First-principles data

RhNi2AgAl4 in P4/mmm, tetragonal / SevenNet-0 (machine-learned potential) / E_f -0.58 eV per atom
Co3Si in Pm-3m, cubic, (111)-plane biaxial strain: -0.75% / DFT-HSE06 (remark: without LO-TO splitting) / highest phonon wavenumber at q = 0 (without LO–TO splitting) 324 1/cm
ScZrFeCo in P4mm, tetragonal / DFT-r2SCAN / cell volume per atom 15.4 Å³ per atom
NiFe in C2/m / SevenNet-0 (machine-learned potential) / cell volume per atom 11.3 Å³ per atom; vs lab value: NiFe (P4/mmm): volume 11.49 Å³/atom (diffraction)
Hf3S4Se2 in P3m1, trigonal / r2SCAN+D3(BJ) / length of lattice vector a 3.669 Å / lattice parameter c 17.98 Å / mass density 6.509 g/cm3 / mean nearest-neighbour (NN) spacing 2.569 Å
Ta5Pd in Cmmm, orthorhombic / DFT-PBEsol / electronic DOS in a window of about ±0.2 eV centered on the Fermi energy 0.857 states/eV per atom / G_VRH 71.57 GPa / isotropic Young's modulus in the Voigt–Reuss–Hill (VRH) scheme 193.1 GPa / Poisson's ratio (Voigt–Reuss–Hill average) 0.349 / polycrystalline P-wave velocity 4.339 km s⁻¹ / aggregate shear-wave velocity V_S 2.089 km s⁻¹
Pt4AuCu in P4/mmm, tetragonal / LDA (VWN) / electronic DOS in a window of about ±0.2 eV centered on the Fermi energy 1.251 states/eV per atom
HIrSSe in R3m, rhombohedral / MS-PBEl / conduction-band effective mass 0.49 mₑ
zinc-blende ZnS in F-43m, +6.75% shear strain between [110] and [001] / Stillinger-Weber (force field) / strain energy 7.853 meV per atom / σ_shear 2.141 GPa
NaZnSb in P6_3/mmc, hexagonal / DFT-r2SCAN / E_f -0.41 eV per atom
VPd2Pt in P4/mmm, tetragonal / r2SCAN+SOC / electronic DOS in a window of about ±0.2 eV centered on the Fermi energy 0.859 states/eV per atom / largest atomic spin magnetic moment 1.654 μB / largest orbital moment magnitude on any atom 0.071 μB
HfZrTi2Ni4Ge4 in Pm, monoclinic / HISS / compression modulus 167 GPa
LaPtO4 in P-1, triclinic / DFT-HSE06 (remark: doubtful: the run may have ended in a false, metastable or unconverged electronic or spin state) / electronic DOS in a window of about ±0.2 eV centered on the Fermi energy 0.169 states/eV per atom
FrYO2 in P6_3/mmc, hexagonal / HSE03+SOC / cell volume per atom 19.1 Å³ per atom
InGaSTe2 in Cc, monoclinic, (001)-plane biaxial strain: -0.5% / DFT-r2SCAN / length of lattice vector a 12.55 Å / cell length b 7.190 Å / lattice parameter c 8.169 Å / mass density 4.946 g/cm3 / mean nearest-neighbour (NN) spacing 2.434 Å / shortest Te nearest-neighbour distance 2.647 Å
Cs3Bi2Br9 perovskite, (0001)-plane biaxial strain: -1.5% / DD-r2SCANH / calculated direct band gap 4.362 eV; vs lab value: unstrained Cs3Bi2Br9 (P-3m1): band gap 2.5 eV